Within DFT-PBEsol, Ga3AlAg4Se4Te4 in No. 5 is found to have a hole effective mass (harmonic mean over directions) of 0.133 m0 and an AgAlSeTe–AgGaSeTe mixing energy (I212121 endmembers as reference) of 0.540 meV/atom.
Zn3CdMg2O6 in No. 6 was studied in DFT-PBE, where its electron band mass equals 0.20 m0.
Within DFT-PBEsol, Co2NiSi6 in P-3m1 is found to have a D(E) averaged from about 0.2 eV below to about 0.2 eV above E_F of 0.227 states/eV per atom.
In the lab, PbS (Fm-3m) shows an electron affinity of 4.6 eV (300 K). The (110) facet of galena (PbS) in No. 225 (8.5 Å film) was studied in DFT-PBE, where its electron affinity (EA) equals 3.2 eV.
Within WC, Mn at the Zn position (MnZn) (site 2 of 2) in Zn2MgO3 in No. 186 (1 in 12) is found to have a net μ_spin per cell of 5 μB and a maximum spin magnetic moment on a single atom of 4.463 μB.
Within DFT-r2SCAN, the (10-10) surface of Li2SnF6 in P-31m (17.5 Å film) is found to have a valence band maximum below the vacuum level of 9.3 eV.
As measured, undoped GaIn3As4 (alloy, F-43m) has a band gap of 0.57 eV (13 K, photoluminescence). A neutral vacant Ga site (VGa) in GaIn3As4 in No. 38 (32-atom cell) was studied in r²SCAN+D3(BJ)-ATM, where its theoretical largest E_g near the Fermi energy equals 0.362 eV and its theoretical energy gap between occupied and unoccupied states equals 0.000 eV.
Within SevenNet-0 (machine-learned potential), Ga3AlMgCdO8 in No. 160 is found to have a mean atomic volume of 11 Å³ per atom.
In experiments on Zn3Ag (P63/mmc), the formation enthalpy is -21.8 kJ/mol (298 K). Within MACE-MPA-0 (machine-learned potential), Zn3Ag in No. 187 is found to have an E_form of 0.0 eV atom⁻¹.
Ga3AlAg4O8 in No. 166 was studied in DFT-PBEsol, where its E_form equals -1.5 eV atom⁻¹.
The (11-20) facet of SnGe4STe4 in No. 160 (4.2 Å film) was studied in DFT-PBE, where its γ_surf equals 0.2 J m⁻².
Within MS2, GeSiO4 in P321 (remark: doubtful: it includes the strain energy of another functional's geometry) is found to have an E_form of -2.1 eV atom⁻¹.
The (100) facet of NiCoFe2 in No. 139 (5.5 Å film) was studied in DFT-PBE, where its net magnetization equals 2.0 μ_B/atom.
Within DFT-HSE06, the (11-20) surface of MgCdTe2 in R3m (6.9 Å film) is found to have a theoretical band gap E_g of 2.6 eV.
The (100) facet of Co2GeSi in No. 4 (9.1 Å film) was studied in DFT-r2SCAN (remark: doubtful: it includes the strain energy of another functional's geometry), where its γ_surf equals 1.6 J m⁻².
Experimentally, Os (hcp, P63/mmc) has a density of 22.5 g/cm³ (293 K). Os in Cmcm was studied in DFT-PBE, where its lattice parameter along the a axis equals 2.755 Å, its b lattice parameter equals 4.772 Å, its c equals 4.343 Å, its mass density equals 22.13 g/cm^3, its mean nearest-neighbour (NN) spacing equals 2.691 Å and its average distance from Os to its 12 nearest neighbors equals 2.723 Å.
As measured, Si (Fd-3m) has a volume of 20.02 Å³/atom (300 K, diffraction). Within DFT-r2SCAN, diamond cubic Si is found to have a mean atomic volume of 20 Å³ per atom.
Within HSEsol, a sheet of In3GaSe4 in Pm (2 layers) (remark: doubtful) is found to have a valence band maximum below the vacuum level of 6.2 eV.
Within BLYP+D3(BJ), the (100) facet of CaLi2SiO4 in No. 121 (12.6 Å film) is found to have a valence band maximum below the vacuum level of 6.6 eV.
Within PBEsol+D3(BJ), Mg4Li4As3P in No. 215 (remark: doubtful: it includes the strain energy of another functional's geometry) is found to have an E_form of -0.8 eV atom⁻¹.
Within PW91, a neutral vacant Ga site (VGa) (site 2 of 2) in GaInAs2 in No. 160 (32-atom cell, from the pure elements) (remark: doubtful: it includes the strain energy of another functional's geometry) is found to have a formation energy E_f of 3.0 eV.
Within PET-MAD-S 1.6 (machine-learned potential), WTeCrMoO12 in No. 75 is found to have a frequency of the highest optical mode at Γ in the computed cell of 1057 cm⁻¹.
Within DFT-r2SCAN, a neutral vacant Na site (VNa) in PtNa2C2 in No. 164 (30-atom cell) is found to have a net μ_spin per cell of 1 μB and a maximum spin magnetic moment on a single atom of 0.114 μB.
ZnCdO2 in P-4m2 was studied in DFT-PBE, where its mean atomic volume equals 14 Å³ per atom.
Within DFT (LDA), face-centered cubic Pt (remark: doubtful) is found to have a D(E) averaged from about 0.4 eV below to about 0.4 eV above E_F of 1.455 states/eV per atom.
Within rev-vdW-DF2, an ultrathin sheet of In2ClBr in No. 38 (3 layers) is found to have a cleaving energy of 0.3 J m⁻².
Neutral antisite Sc on the Y sublattice (ScY) (site 1 of 2) in InSc2Y2N5 in No. 160 (30-atom cell) was studied in DFT-PBEsol, where its average displacement of first-nearest-neighbor atoms away from the defect site equals -0.074 Å and its largest atomic shift in the host crystal equals 0.082 Å.
O at the C position (OC) in MoWC2 in No. 164 (1 in 18) was studied in DFT (LDA), where its D(E) averaged from about 0.4 eV below to about 0.4 eV above E_F equals 0.265 states/eV per atom.
Within DFT-PBE, an ultrathin sheet of MnCdCl4 is found to have a net magnetization of 0.8 μ_B/atom.
Within HSE06@PBE, the (110) facet of HfSiO4 in No. 141 (9.4 Å film) is found to have an electron affinity (EA) of 3.0 eV.
In experiments on HfSe2 (P-3m1), the band gap is 1.13 eV. Within DFT-HSE06, 1T-HfSe2 is found to have a theoretical band gap E_g of 0.9 eV.
Within PET-OMat-S (machine-learned potential), the (11-20) facet of WTiC2 in No. 166 (6.0 Å film) is found to have a γ_surf of 2.6 J m⁻².